Calculated properties

At the DFT (PBEsol) level, SrTaNO2 [P4mm] (remark: without LO-TO splitting) shows a top optical phonon of 707 cm-1. At the DFT (r2SCAN) level, SrZn2Al2 [P4/mmm] (remark: without LO-TO splitting) shows a top optical phonon of 282 cm-1. At the DFT-LDA level, ZrIn2Ga [I4/mmm] (remark: without LO-TO splitting) shows a top optical phonon of 195 cm-1. According to DFT (PBEsol), orthorhombic tungsten diphosphide (-2% biaxial strain in the (001) plane) (remark: without LO-TO splitting) has a top optical phonon of 548 cm-1. In experiments on unstrained WP2 (Cmc21), the highest zone-centre phonon is 550 cm⁻¹ (single crystal, Raman scattering). At the hybrid DFT (HSE06) level, Ga6P2As3Sb [P-4m2] (remark: without LO-TO splitting) shows a top optical phonon of 364 cm-1. At the DFT (PBEsol) level, KNaSnF6 [P312] (remark: without LO-TO splitting) shows a top optical phonon of 540 cm-1. At the hybrid DFT (HSE06) level, Ge6S5Se [P-3m1] (remark: without LO-TO splitting) shows a top optical phonon of 260 cm-1. According to PET-OMat-S+D3(BJ) (machine-learned potential), CuIn2SbSe2 [I-4m2] (on the lattice of CuIn2AsSe2) (remark: without LO-TO splitting) has a top optical phonon of 224 cm-1. According to PET-OMat-S (machine-learned potential), SrPtGa2 [R-3m] (remark: without LO-TO splitting) has a top optical phonon of 175 cm-1. At the DFT (r2SCAN) level, Mo5Pt [Cmmm] (on the lattice of V5Pt) (remark: without LO-TO splitting) shows a top optical phonon of 320 cm-1. At the DFT (r2SCAN) level, ScNbO4 (scandium orthoniobate) [C2/m] (remark: without LO-TO splitting) shows a top optical phonon of 865 cm-1. At the DFT (PBEsol) level, Hf2MoIn [P4/mmm] (remark: without LO-TO splitting) shows a top optical phonon of 195 cm-1. According to DFT (r2SCAN), BaCaSr4In2O2 [I4/mmm] (+3.38% shear strain between [001] and [100]) (remark: without LO-TO splitting) has a top optical phonon of 303 cm-1. At the DFT (PBEsol) level, ZrRh2Au [P4/mmm] (remark: without LO-TO splitting) shows a top optical phonon of 203 cm-1. At the HSE06+D3 level, RuO4 (ruthenium tetraoxide) [C2/c] (at 6 GPa) (remark: without LO-TO splitting) shows a top optical phonon of 1049 cm-1. According to DFT (PBEsol), YCd2SbO6 [R3] (+2.25% shear strain between [0001] and [11-20]) (remark: without LO-TO splitting) has a top optical phonon of 689 cm-1.